Simulation summary

Hf2SnSe6 (space group C2/m), shear strain of +3.6% between the [010] and [100] directions | HSE06 | theoretical Eg^dir: 1.431 eV
BaSrZrS4 (space group P21/m) | PBEsol0 | theoretical bandgap energy: 3.95 eV
Fe2Co5Ni3 (space group P3m1), using the Ru2Co5Ni3 cell parameters | PBEsol | electronic DOS in a window of about ±0.2 eV centered on the Fermi energy: 1.053 states/eV per atom | spin polarization near EF: -66.24 % | largest atomic spin magnetic moment: 2.434 μB
GaAlSTeSe (space group P1), (100) in-plane biaxial strain of -0.5% | B3PW91 | theoretical bandgap energy: 3.20 eV
Ti3CoS6 (space group R3), ordering with R3 symmetry, 55% of pairs unlike | HSE06 | magnetization M: 0.20 Bohr magnetons per atom; vs measured: Ti3CoS6 (phase not stated): saturation moment per atom = 0.05 μB (saturation moment, per intercalated metal atom)
CoCu3Sn4 (space group P-3m1) | MACE-MPA-0 (machine-learned potential) | GH: 30.54 GPa | VRH Young's modulus: 81.37 GPa | elastic stiffness coefficient c11: 115.8 GPa | elastic stiffness coefficient c12: 72.35 GPa | elastic stiffness coefficient c13: 54.77 GPa | elastic stiffness coefficient c33: 132.5 GPa
α-GeSe (space group Pnma), -1.5% uniaxial strain along [010] | rev-vdW-DF2 | theoretical Eg^dir: 0.788 eV; vs measured: unstrained GeSe (Pnma): smallest direct gap = 1.15 eV (single crystal, room-temperature absorption)
CN (space group Pnnm) | PBEsol | Debye temperature from elastic wave velocities: 1744 K
Sc3RuIr2Al3 (space group P-62m), -2.4% uniaxial deformation along [0001] | MACE-MPA-0 (machine-learned potential) | V/N: 16.4 Å³ per atom
CdAlNO (space group Pmc2_1) | LAK | direction-averaged hole mass mh (harmonic mean): 1.116 m_e
RhAgPtNiAl4 (space group Pmmm) | r2SCAN | theoretical bandgap energy: 0.00 eV
Ti2Ru7 (space group Fmmm), +1.5% uniaxial deformation along [001] | r2SCAN | longest center-to-vertex distance in the Ti coordination polyhedron: 3.229 Å | mean lateral strain ε_lat: -0.503 %